According to PBE, the (111) surface of L12 FePd3 (space group Pm-3m) (6.7 Å film) has a total magnetic moment per atom of 1.04 μ_B/atom.
According to rev-vdW-DF2, an ultrathin sheet of GeBi2SeTe3 (space group R3m) (1-layer-thick film) (remark: doubtful: the gap is so narrow that the bands may be crossed or inverted) has a calculated min. direct gap of 0.497 eV.
According to r2SCAN, the AlBN2 (11-20) surface (space group R3m) (t_film = 4.3 Å) has an E_vac − E_VBM of 4.97 eV.
According to PBEsol, cotunnite-type CaF2 has a volume of 12.2 Å³/atom. As measured, CaF2 (Fm-3m) has a volume of 13.59 Å³/atom (diffraction).
At the GFN1-xTB (tight binding) level, Al3As2P (space group Cmc2_1) shows a G_VRH of 31.71 GPa, a Young's modulus (Voigt–Reuss–Hill average) of 82.33 GPa, a frequency of the highest optical mode at Γ in the computed cell of 404.5 1/cm and an AlP–AlAs mixing energy (P63mc endmembers as reference) of -25.40 meV atom⁻¹.
At the r2SCAN level, the (11-20) surface of HfTaNb2N4 (space group P3m1) (7.5 Å film) shows a N(E) within ~0.2 eV of E_F of 0.535 states/eV per atom.
At the PBEsol level, the PtCoGeSi (100) surface (space group P2_1) (t_film = 14.3 Å) shows an average nearest-neighbor distance of 2.354 Å, a vertical distance between the film's topmost and bottommost nuclei of 12.68 Å and a closest atom–atom distance of 2.286 Å.
At the MACE-MPA-0+D3(BJ) (machine-learned potential) level, a neutral H interstitial in wurtzite BAs (space group P63mc) (36-atom cell, As-rich) shows an E_f of 1.03 eV.
According to PBE+D3(BJ), an ultrathin sheet of VTaS5 (space group Pmm2) (1-layer-thick film) has a calculated band gap of 0.00 eV.
According to PBEsol, a neutral tellurium-on-selenium antisite defect (Te_Se) in Zn2SeTe (space group R3m) (+0.5% biaxial strain in the (0001) plane (cubic {111}), 28-atom supercell) has an average nearest-neighbor outward relaxation at the defect site of 0.133 Å and a maximum displacement of a host atom from its unrelaxed position of 0.149 Å.
According to LDA, a neutral vacant molybdenum site (Va_Mo) (site 2 of 2) in MoAs (space group P6_3/mmc) (calculated in a cell of 32 atoms) has a N(E) within ~0.4 eV of E_F of 0.500 states/eV per atom.
According to PBE, the (0001) surface of Zr2Ta3 (space group R-3m) (9.8 Å film) has a calculated band gap of 0.00 eV.
According to r2SCAN, the InScO3 (11-20) surface (space group R3c) (t_film = 8.1 Å) has an E_vac − E_VBM of 6.79 eV.
According to r2SCAN, Hf substituting for Ti in TiSi (space group Cmmm) (25% Hf) has a N(E) within ~0.4 eV of E_F of 0.554 states/eV per atom.
At the optB86b-vdW level, the NiPtRu2 (110) surface (space group Pmmm) (t_film = 4.3 Å) (remark: doubtful: it includes the strain energy of another functional's geometry) shows a surface energy σ of 2.27 J m⁻².
According to HSE06@PBE, an ultrathin sheet of CdI2-type MgI2 (space group P-3m1) (3 ML) has a calculated band gap of 4.56 eV.
According to PBE+D3(BJ), Ga4Te2SeS (space group Pm) has a calculated min. direct gap of 0.587 eV.
According to r2SCAN, PdCrO2 (space group C2/m) has a N(E) within ~0.4 eV of E_F of 0.150 states/eV per atom and a highest spin magnetic moment among all atomic sites of 2.248 μ_B. When PdCrO2 (R-3m) is measured, the ordered moment is 2.2 μB (for Cr, at 2 K, by neutron diffraction, on a single crystal).
At the PBE level, the (11-20) surface of Cd3S2Te (space group P-3m1) (8.0 Å film) shows an E_vac − E_CBM of 4.71 eV.
At the PBE+D3(BJ) level, the GaCa4LiAs4 (010) surface (space group Cm) (t_film = 8.5 Å) shows an E_vac − E_VBM of 3.81 eV.
At the PBE level, indium replacing silicon (In_Si) (site 2 of 5) in Ge9Si5 (space group Cm) (1/15 substitution) (remark: doubtful: it includes the strain energy of another functional's geometry) shows an energy of substitution of 0.64 eV.
According to rev-vdW-DF2, a sheet of CdMnCl4 (space group P2/m) (1 layer) has a formation energy per atom of -1.14 eV atom⁻¹.
According to LAK, Ga4PBi2Sb (space group I-42m) (remark: doubtful: it includes the strain energy of another functional's geometry) has a formation energy per atom of -0.15 eV atom⁻¹.
At the LAK level, hydrogen replacing oxygen (H_O) (5-fold site) in Na2RbBO3 (space group Pmmn) (dopant: H, 16.7%) (remark: doubtful) shows a total spin moment per cell of 0.108 μ_B and a highest spin magnetic moment among all atomic sites of 0.004 μ_B.